the study of a defect (r2SCAN+rVV10, against HSE06's band edges) predicts that germanium-site gallium (Ga(Ge)) in orthorhombic RbGeOF (#33) has a formation energy of the dopant with the Fermi level at midgap of 1.87 eV.
r2SCAN+rVV10 predicts that tetragonal CdS (#136) has a calculated band gap of 1.70 eV. In the lab, CdS (wurtzite, zincblende) shows a band gap of 2.42 eV (300 K, direct).
r2SCAN+U gives monoclinic CuMg₄O₅ (#12) a calculated band gap of 2.01 eV.
r2SCAN meta-GGA gives O as a dilute alloying solute in hexagonal Hf₃SiC₂ (#194) an E_sol(O_C) of -4.18 eV, a ΔH_sol(O on C site) at saturation of 1.44 eV and a change in supercell volume on replacing one carbon atom with oxygen of -4.2 Å3.
r2SCAN, against HSE06's band edges predicts that a copper interstitial defect (Cuᵢ) in orthorhombic YP₃O₉ (#20) has a defect donor level below the conduction band edge of 3.37 eV, a defect acceptor level above the valence band edge of 4.24 eV and a depth ΔE of the deepest defect level from the closer of Ec and Ev of 3.37 eV.
r2SCAN meta-GGA predicts that NaCl-type CeN has a calculated density of 7.81 g/cc, a ΔE vs. competing phases of -165 meV per atom, an atomisation energy per atom of 6.08 eV per atom and a DOS(EF) of 0.88 per eV per atom. Experiment gives it a density of 7.89 g/cm³ (cubic, 298 K) and a cohesive energy of 293 kcal/mol (six-coordinate structure).
r2SCAN meta-GGA gives the tetragonal AlTaO₄(110) surface (#109) a γ_surf of 1.33 J/m2.
r2SCAN meta-GGA gives orthorhombic BaSc₂Se₄ (#59) an E_form of -2.12 eV per atom.
r2SCAN+rVV10 predicts that the monoclinic BaAl₂Te₄(012) surface (#10) has an ionization energy of 5.19 eV.
r2SCAN meta-GGA predicts that BiAlO3 (Pcca) has a calculated density of 7.07 g/cc, a ΔE vs. competing phases of 46 meV per atom and an atomisation energy per atom of 5.15 eV per atom. As measured, BiAlO3 (perovskite, R3c) has a density of 8.201 g/cm³ (from unit-cell volume).
r2SCAN meta-GGA predicts that GaTi2Nb3O13 (P2/m) has an E_form of -2.89 eV per atom.
r2SCAN meta-GGA predicts that orthorhombic Ru₂Si₃ has a calculated band gap of 0.67 eV. In the lab, Ru2Si3 (Pbcn) shows a band gap of 0.84 eV (single crystal, photothermal deflection spectroscopy).